Ga6TeSe3S2 in Cm, free-standing 2D crystal, 1L by HSE06@PBE => computed band gap 2.81 eV
alpha-GeSe in Pnma, free-standing 2D crystal, 4-layer stack by rVV10 (remark: doubtful: the k-points may have missed a band edge, or a crossing of bands) => computed band gap 0.97 eV [lab value: GeSe (Pnma): band gap = 1.26 eV (nanostructure, 4 layers, diffuse reflectance)]
MgCdO2 in Pm by PBE0 => computed band gap 2.76 eV
Al3NPAs in P3m1 by DFT-PBE => computed band gap 0.00 eV
Rh2AgCu in P1 by DFT (LDA) => computed band gap 0.00 eV
alpha-cristobalite GeO2, (100) face, film 7.4 angstroms in thickness by HSE06@PBE => computed band gap 4.58 eV [lab value: bulk GeO2 (rutile, P42/mnm): band gap = 4.68 eV (10 K, optical absorption)]
Li2Pd2PtSN8 in C2/m by RPBE => computed band gap 0.00 eV
ordered Sc0.5In0.5N, (11-20) surface slab, t ≈ 7 Å, outermost Sc atoms replaced with Y by GLLB-SC => computed band gap 2.65 eV
CoCuAl2 in Cmmm, (010) face, film 5.6 angstroms in thickness by DFT-r2SCAN => computed band gap 0.00 eV
InTiF4 in P-43m by DFT-PBE => computed band gap 0.00 eV
ordered Mo0.5W0.5S2 in Cm, free-standing 2D crystal, 1L by SCAN => computed band gap 1.89 eV [lab value: Mo0.5W0.5S2 (alloy, P63/mmc): band gap = 2.2 eV (1 layer, 300 K, scanning tunnelling spectroscopy)]
ordered Sn0.5Ge0.5O2 in P21/c, (010) face, film 9.4 angstroms in thickness by PBE0@PBE => computed band gap 3.78 eV